Simulation summary

At the r2SCAN+rVV10 level, FeTaSe3 (#11) shows an average volume per atom of 21.9 Å^3/atom. At the r2SCAN level, Li9Ge2 (#12) shows an average volume per atom of 15.7 Å^3/atom. At the PBE level, Sc4B5C11 (#6) shows an average volume per atom of 9.0 Å^3/atom. At the r2SCAN level, LiCaSiB7 (#26) shows an average volume per atom of 11.3 Å^3/atom. According to r2SCAN, Ta4Re2AlGe (#123) (ISPIN = 1) has an average volume per atom of 16.3 Å^3/atom. Experimentally, Cr2N (P-31m) has a volume of 9.97 Å³/atom (diffraction). At the PBE level, chromium heminitride (#58) (ISPIN = 1) shows an average volume per atom of 9.6 Å^3/atom. According to r2SCAN, ThU2CO4 (#166) has an average volume per atom of 14.8 Å^3/atom. At the r2SCAN level, V3Ni12Rh8B6 (#225) shows an average volume per atom of 10.7 Å^3/atom. According to HSE06, K2LiCoH6 (Fm-3m) has an average volume per atom of 11.2 Å^3/atom. At the r2SCAN level, Cs8O (#225) shows an average volume per atom of 93.2 Å^3/atom. As measured, BiNbO4 (P-1) has a volume of 13.55 Å³/atom (diffraction). At the r2SCAN+U level, bismuth orthoniobate (#30) shows an average volume per atom of 13.7 Å^3/atom. According to r2SCAN, Rb2PtH4 (P42/mnm) has an average volume per atom of 20.7 Å^3/atom. Experimentally, LiIrB (Fddd) has a volume of 12.21 Å³/atom (diffraction). At the r2SCAN level, LiIrB (#70) shows an average volume per atom of 12.2 Å^3/atom. According to r2SCANh, Lu3TaO7 (#2) has an average volume per atom of 12.6 Å^3/atom. When CaHBO3 (P21/c) is measured, the volume is 10.61 Å³/atom (diffraction). According to r2SCAN+rVV10, CaHBO3 (#4) has an average volume per atom of 10.5 Å^3/atom. At the r2SCAN level, KAlSi2S6 (#1) shows an average volume per atom of 23.2 Å^3/atom. According to r2SCAN+rVV10, BeSiP2 (#122) has an average volume per atom of 16.6 Å^3/atom. At the r2SCAN level, Th2AlH4 (#140) shows an average volume per atom of 13.6 Å^3/atom. At the r2SCAN level, Li5CoNi2Si4 (#164) shows an average volume per atom of 11.6 Å^3/atom. At the r2SCAN+U level, NiFe2Cl8 (#12) shows an average volume per atom of 23.3 Å^3/atom. According to r2SCAN, U2O3(AsO4)2 (#139) (ISPIN = 1) has an average volume per atom of 20.1 Å^3/atom. In experiments on PdBi2 (C2/m), the volume is 24.95 Å³/atom (diffraction). At the PBE level, alpha-PdBi2 (#12) shows an average volume per atom of 26.2 Å^3/atom. At the PBE level, Ho4OsBr4 (#15) shows an average volume per atom of 29.0 Å^3/atom. At the r2SCANh level, half-Heusler NaMgP (#216) shows an average volume per atom of 21.0 Å^3/atom.